Calculated properties

A neutral Rh vacancy (next to 12 Rh) in hexagonal Rh3Cu (P-6m2, #187) (36-site supercell, μ_Cu at the Cu-rich limit) was studied in r²SCAN+SOC (remark: doubtful: it includes the strain energy of another functional's geometry), where its defect formation energy equals 1.53 eV.

Within HSE06, tetragonal Zr8Ga2BC (P422, #89) is found to have a computed bandgap energy of 0.00 eV.

triclinic IrTe2(001) surface (film 8.5 angstroms in thickness) was studied in PET-OMat-S (machine-learned potential), where its surface energy σ equals 0.54 J/m2.

tetragonal RbClF (I4/mmm, #139) was studied in LDA (remark: doubtful), where its directionally averaged hole effective mass (harmonic mean) equals 3.635 mₑ.

Within r²SCAN+D3(BJ), a neutral Cl vacancy in rhombohedral ZrSHCl (R3m, #160) (pure-element reservoirs, 28-atom supercell) is found to have a defect formation energy of 3.93 eV.

Within N12, trigonal MgAu2AgAl2 (P-3m1, #164) is found to have a density of states within about 0.2 eV of the Fermi energy of 0.261 states/eV per atom.

Within PBE0, a neutral O vacancy (site 1 of 6) in triclinic CuZn2WO6 (P1, #1) (cell size N_atoms = 30) (remark: doubtful: the result may owe much to the strain of another method's geometry) is found to have a computed largest gap near EF of 1.373 eV and a computed energy of the lowest unoccupied state relative to the highest occupied state of 1.373 eV.

Within PBEsol, tetragonal La3Cu4P4O2(101) surface (I4/mmm, #139) (film 7.9 angstroms in thickness) is found to have a density of states within about 0.2 eV of the Fermi energy of 0.251 states/eV per atom.

Within PBEsol, orthorhombic MgGa (Cmcm, #63) is found to have a cell volume per atom of 19.8 Å^3/atom. Experimentally, MgGa (I41/a) has a volume of 19.16 Å³/atom (diffraction).

A sheet of SbSeCl (P21/m) (1 layer) was studied in GW (G0W0 from PBE), where its computed bandgap energy equals 2.43 eV.

monoclinic CrPd3Au (C2/c, #15) was studied in HSE06 (remark: not the ground state), where its density of states within about 0.2 eV of the Fermi energy equals 0.322 states/eV per atom, its spin polarization near EF equals 11.16 % and its max. atomic spin moment ms equals 3.660 Bohr magnetons.

Within PET-OMAD-S (machine-learned potential), a neutral Zn vacancy (5-fold site) in tetragonal La2AgZn3Ga4 (P-4m2, #115) (pure-element reservoirs, 30-atom supercell) is found to have a defect formation energy of 0.72 eV.

The (110) surface of BeSnSb2 (I-42d) (10.7 Å film) was studied in rev-vdW-DF2 (remark: doubtful), where its work function φ equals 4.72 eV.

Within r²SCAN+SOC, a Se atom occupying an As lattice site in rhombohedral K4BeAs2 (R-3m, #166) (1 of 8 replaced) (remark: doubtful: it includes the strain energy of another functional's geometry) is found to have an energy of substitution of -0.45 eV.

Within PBEsol, Co3Cu4Ni (Pm) is found to have an avg. distance from Ni to its 12 NNs of 2.481 Å and an avg. distance from Cu to its 12 NNs of 2.490 Å.

Within r2SCAN, rhombohedral La2IrAg(11-20) surface (R-3m, #166) (film 4.2 angstroms in thickness) is found to have a density of states within about 0.2 eV of the Fermi energy of 0.665 states/eV per atom.

Within r2SCAN, the (101) surface of Ca2ScPd3 (P4/mmm) (9.6 Å film) is found to have a work function φ of 3.27 eV.

Within r2SCAN, a neutral Cd vacancy in L10 PdCd (cell size N_atoms = 32) is found to have an average outward displacement of the defect's nearest neighbors of -0.037 Å and a maximum host-atom displacement of 0.121 Å.

Within optPBE-vdW, tetragonal ordered Ta2W0.5Mo2.5(110) surface (P4/mmm, #123) (film 9.0 angstroms in thickness) (remark: doubtful) is found to have a density of states within about 0.2 eV of the Fermi energy of 0.737 states/eV per atom.

rhombohedral KRhSe2 (R-3m, #166) was studied in r2SCAN, where its cell volume per atom equals 22.9 Å^3/atom.

A (100) film of K2CdSiTe4 (about 13 Å thick (on the ordered crystal's own axes)) was studied in HSE06, where its computed direct gap Eg,dir equals 2.139 eV.

rhombohedral Cd5Zn2Se3Te4 (R3m, #160) was studied in r2SCAN, where its lattice constant a equals 4.415 Å and its lattice constant c equals 75.88 Å.

Within PBEsol+SOC, tetragonal BaCe2ZnS5 (I4/mcm, #140) (remark: doubtful: the moment doesn't fit the electron count, so bands are partly filled on this k-mesh) is found to have a max. atomic spin moment ms of 0.880 Bohr magnetons and a highest atom-resolved orbital moment mL in absolute value of 0.751 Bohr magnetons.

Within r2SCAN, orthorhombic MnVFe16Pd6 (Fmmm, #69) (remark: doubtful) is found to have a computed bandgap energy of 0.00 eV.

Within PBEsol+DMFT, orthorhombic Ni2AuZn(100) surface (Pmmn, #59) (film 8.5 angstroms in thickness) (remark: doubtful: the cells may differ in a second way, such as a distortion that only some of them made, so their differences needn't come from the stated change) is found to have a quasiparticle mass enhancement factor m*/mb of 2.163.

Within PBEsol, the (11-20) surface of IrCo2NiGa4 (R-3m) (4.1 Å film) is found to have a density of states within about 0.2 eV of the Fermi energy of 1.016 states/eV per atom and a max. atomic spin moment ms of 0.541 Bohr magnetons.

tetragonal YAgIn5 (P4/mmm, #123) was studied in HSE06, where its density of states within about 0.4 eV of the Fermi energy equals 0.360 states/eV per atom.

A Ta atom occupying a Se lattice site in monoclinic CuSeO4 (C2/c, #15) (1 of 6 replaced) was studied in r²SCAN+D3(BJ)-ATM, where its total spin moment per cell equals 5 Bohr magnetons and its max. atomic spin moment ms equals 0.694 Bohr magnetons.

A neutral C interstitial defect in tetragonal BaMgIn3 (I4mm, #107) (cell size N_atoms = 25) was studied in PBEsol, where its density of states within about 0.4 eV of the Fermi energy equals 0.416 states/eV per atom.

Within r2SCAN, a P atom occupying a Pd lattice site in kotulskite (PdTe) (P63/mmc, #194) (1 of 16 replaced) is found to have a lattice constant a of 4.192 Å, a lattice constant c of 5.764 Å, a ⟨dNN⟩ (dopant site, 8-fold coordination) of 2.893 Å and a change in average atomic volume of 0.933 %.

monoclinic Pt10NiPd (Cm, #8) was studied in r2SCAN (remark: doubtful), where its Γ-point frequency of the computational cell's topmost phonon branch equals 200.6 1/cm.

Within r²SCAN+D3(BJ)-ATM, a neutral O vacancy (site 1 of 4) in monoclinic ordered Mg0.125Zn0.875O (C2, #5) (pure-element reservoirs, 32-atom supercell) is found to have a defect formation energy of 4.11 eV.